First-principles data

LDA predicts that RbLiZnTe2 in I-4m2 has a formation energy of -0.9 eV/atom.
r²SCAN predicts that Mg2Cd3ZnS6 in P2/m has a hole mass (harmonic mean over directions) of 0.446 m_e.
r²SCAN predicts that Zn2Pb2GeO8 in C2/m (at the lattice parameters of Zn2Sn2GeO8) has a mean electron effective mass of 0.23 m_e.
r²SCAN gives Al5InN6 in P2/m a mean distance from the Al site to its 6 nearest neighbours of 2.060 Å.
PET-OMat-S (machine-learned potential) gives Ba3AsClBr2 in P4/mmm a lowest optical phonon at the zone centre (negative if imaginary) of 30.17 cm⁻¹.
PBEsol predicts that Hf2Ti4PtSb in Pm has a formation energy of -0.5 eV/atom.
PBEsol predicts that Ru2Si in P63/mmc has a density of states within about 0.2 eV of the Fermi level of 1.312 states/eV per atom.
r²SCAN gives LaTlSe2 in R-3m a hole mass (harmonic mean over directions) of 0.360 m_e, a shear modulus (Hill average) of 20.55 GPa, a Young's modulus (Hill average) of 52.31 GPa, an elastic constant C11 of 70.34 GPa and an elastic constant C12 of 22.86 GPa.
GW (G0W0 from r2SCAN) gives Mg4Sn3S7 in Imm2 (at 1 GPa) a calculated band gap of 0.6 eV.
LDA predicts that Pu2Rh2In in P4/mbm (strained +4.5% in shear between [110] and [001]) has a density of states within about 0.2 eV of the Fermi level of 2.799 states/eV per atom, a spin polarisation near the Fermi level of 80.91 % and a largest spin moment on one atom of 4.571 μB.
LAK gives TlInMnSnI6 in R3 a net magnetic moment of 0.5 μB/atom.
HSE03 predicts that Au6NiBi in P4/mmm (at the lattice parameters of Pd6NiBi) has a calculated band gap of 0.0 eV.
HSE06+D3 predicts that VS2H in R3m has a calculated band gap of 1.7 eV.
PBEsol predicts that HgSnBi in I4mm has a volume of 27 Å³/atom.
HSE06 predicts that MnFeAu4Pd3 in P-1 (ordered, space group P-1, 100% unlike pairs) (remark: doubtful: it includes the strain energy of another functional's geometry) has a formation energy of -0.3 eV/atom.
DD-r2SCANH predicts that ordered Mg0.75Cd0.25TiN2 in P1 has a calculated smallest direct gap of 3.887 eV.
When Pb2SiO4 (C2) is measured, the volume is 16.01 Å³/atom (diffraction). SevenNet-0 (machine-learned potential) gives Pb2SiO4 in Pnma a volume of 16 Å³/atom.
PBEsol predicts that Ba6SnO8 in Fm-3m (biaxially strained by +3% in the (001) plane, cell otherwise fixed) has a mean in-plane stress, positive in tension of 4.672 GPa.
HSE06 gives La2Zr2O7 (lanthanum zirconate) in C2/m a calculated smallest direct gap of 5.795 eV.
PBEsol predicts that LaPtAu2 in C2/c (under 4.5 GPa pressure) has a volume of 20 Å³/atom.
r²SCAN gives TmZnSn in P6_3/mmc (remark: doubtful: the cells may be in different spin or electronic states, so their differences needn't come from the stated change) a net magnetic moment of 0.5 μB/atom.
BEEF-vdW predicts that Zr2CoRh in Cmmm has a formation energy of -0.5 eV/atom.
PBEsol predicts that Na2PbHfSe4 in P2/m has a transverse speed of sound in a polycrystal of 1.962 km/s and an elastic Debye temperature of 222.0 K.
PET-MAD-S 1.6 (machine-learned potential) gives Ti2NbAl9 in C2/m a shear modulus (Hill average) of 91.06 GPa, a Young's modulus (Hill average) of 212.2 GPa, a Poisson's ratio (Hill average) of 0.165, a longitudinal speed of sound in a polycrystal of 7.721 km/s, a transverse speed of sound in a polycrystal of 4.889 km/s and an elastic Debye temperature of 639.8 K.